Formula & Space group & System & Functional & Remark & Result & experimental value \\
\hline
tetragonal lead scandium tantalum oxide (Pb$_{2}$ScTaO$_{6}$) & P4/mmm & - & DFT (PBEsol) & doubtful & m$_{e}$* 0.44 m₀ & - \\
orthorhombic GePdPtSi & Pmn2$_{1}$ & - & DFT (PBEsol) & - & formation energy from the elements -0.6 eV per atom & - \\
FeTeS & P21/c & -1% uniaxial strain along [010] & DFT (PBE) & - & energy difference ΔE with respect to the unstrained lattice 1.095 meV/atom; σ$_{uniaxial}$ (tensile > 0) -2.072 GPa & - \\
SSeW & - & sheet, in-plane strain: +1%, biaxial & PET-OMat-S+D3(BJ) (machine-learned potential) & - & energy difference ΔE with respect to the unstrained lattice 2.947 meV/atom; avg. in-plane σ$_{2D}$ (tension > 0) 1.539 N/m & - \\
Sr2PbZrO6 & P4/mmm & - & DFT (PBEsol) & - & density 6.489 g cm⁻³; mean nearest-neighbor separation 2.246 angstrom; lattice constant a 4.185 angstrom; c-axis lattice parameter 8.322 angstrom; Pb-site bond length averaged over the 6 nearest neighbours 2.102 angstrom & - \\
orthorhombic intermetallic MnCoPt$_{2}$ & Pmmm & -2.4% axial strain in the [100] direction & DFT (PBEsol) & - & longest Co bond length in the first coordination shell 2.694 angstrom; strain averaged over the two transverse directions 0.586 % & - \\
tetragonal cesium scandium chloride (CsScCl$_{4}$) & P4$_{2}$/nmc & under biaxial strain of +1% in the (001) plane & DFT (PBEsol) & - & lattice constant a 7.211 angstrom; c-axis lattice parameter 8.757 angstrom; density 2.332 g cm⁻³; mean nearest-neighbor separation 2.524 angstrom; minimum distance from Cl to its nearest neighbors 2.323 angstrom; longest Cl bond length in the first coordination shell 2.323 angstrom & - \\
Cu2InGaO4 & P-3m1 & - & mBJ & doubtful & orientationally averaged effective hole mass (harmonic average) 3.944 m₀ & - \\
tetragonal rubidium tantalum niobium oxide (Rb$_{2}$TaNbO$_{6}$) & P4/mmm & - & r2SCAN meta-GGA & - & VRH shear modulus G 132.9 GPa; E$_{Hill}$ 325.8 GPa; elastic constant C$_{11}$ 417.2 GPa; elastic constant C$_{12}$ 88.57 GPa; elastic constant C$_{13}$ 88.46 GPa & - \\
W3Ge2Si4 & Fmm2 & - & r2SCAN meta-GGA & - & volume 14 Å³ per atom & - \\
sylvanite (AgAuTe$_{4}$) & - & - & DFT (PBEsol) & - & volume 27 Å³ per atom & volume = 27.76 Å³/atom (diffraction) \\
monoclinic intermetallic Cu$_{2}$In$_{3}$ & C2/m & at a pressure of 7.5 GPa & r2SCAN meta-GGA & - & lattice constant a 5.443 angstrom; cell length b 3.110 angstrom; c-axis lattice parameter 10.62 angstrom; density 8.836 g cm⁻³; mean nearest-neighbor separation 2.673 angstrom; minimum distance from In to its nearest neighbors 2.670 angstrom & - \\